HSE06@PBE gives a freestanding sheet of rhombohedral ZnGeBr6 in R3 (3 ML) (remark: doubtful) an electron affinity of 5.4 eV.
PBEsol gives the (100) orthorhombic Pt2InAs surface in Pmn21 (slab thickness = 3.7 Å) a density of states within about 0.2 eV of the Fermi level of 0.638 states/eV per atom.
SevenNet-l3i5 (machine-learned potential) gives rhombohedral ScAlO3 in R3c a volume of 10 Å³/atom. In experiments on ScAlO3 (Pnma), the volume is 9.30 Å³/atom (diffraction).
LDA gives the (001) surface of FeTi2S4 in C2/m (15.0 Å film) (remark: doubtful) a density of states within about 0.2 eV of the Fermi level of 0.477 states/eV per atom.
PBE gives the (11-20) trigonal LaYO3 surface in P3m1 (slab thickness = 3.8 Å) a mean distance to the nearest neighbour of 2.177 Å, a distance between the film's outermost nuclei of 2.514 Å and a shortest distance between two atoms of 2.142 Å.
LDA predicts that a sheet of ScGaS3 in P3m1 (1 layer) has a calculated band gap of 0.9 eV.
RPBE predicts that the (10-10) trigonal Sc2InN3 surface in P-3m1 (slab thickness = 11.1 Å) has an ionization energy of 3.3 eV.
PBE gives the (101) tetragonal LaFe2Si2 surface in I4/mmm (slab thickness = 15.0 Å) (remark: doubtful) a surface energy of 1.9 J/m2.